Benchmark for CaZn2P2 (P-3m1)

### Lattice thermal conductivity at 300 K
| source | value | notes |
|---|---|---|
| Boltzmann equation in PET-MAD, on a structure that the potential relaxed and DFT didn't, by the Boltzmann equation in a learned potential | 6.58 W/(m K) | calculated |
| measured | 3.3 W/(m K) | thermal conductivity, 295 K, experimental lattice thermal conductivity |